{"formula": "antifluorite K2Se", "sg": "Fm-3m, No. 225", "case": "at 4 GPa", "xc": "PET-OMAD-S+D3(BJ) (machine-learned potential)", "cell volume per atom [Å³ per atom]": 29.8, "experiment": "K2Se (Fm-3m) at ambient pressure: volume = 37.69 Å³/atom (diffraction)"}
{"formula": "antifluorite Li2Se", "case": "-1% uniaxial strain along [111]", "xc": "PET-MAD-S 1.6 (machine-learned potential)", "cell volume per atom [Å³ per atom]": 17.7, "experiment": "unstrained Li2Se (Fm-3m): volume = 18.05 Å³/atom (diffraction)"}
{"formula": "AlCuTi2", "sg": "P3m1, No. 156", "xc": "EAM (force field)", "cell volume per atom [Å³ per atom]": 16.3}
{"formula": "BaHI", "sg": "P4/nmm, No. 129", "xc": "GGA-PBEsol", "cell volume per atom [Å³ per atom]": 27.4, "experiment": "volume = 28.73 Å³/atom (diffraction)"}
{"formula": "NaCl-type ScSb", "case": "at 3 GPa", "xc": "GGA-PBEsol", "cell volume per atom [Å³ per atom]": 23.5, "experiment": "ScSb (Fm-3m) at ambient pressure: volume = 25.14 Å³/atom (diffraction)"}
{"formula": "Ca6AsP2I3", "sg": "C2/m, No. 12", "xc": "LDA", "cell volume per atom [Å³ per atom]": 28.1}
{"formula": "ordered CdS0.5Se0.5", "sg": "P-4m2, No. 115", "xc": "GGA-PBEsol", "cell volume per atom [Å³ per atom]": 26.5}
{"formula": "zinc-blende AlP", "sg": "F-43m", "xc": "r²SCAN+D3(BJ)", "cell volume per atom [Å³ per atom]": 20.3}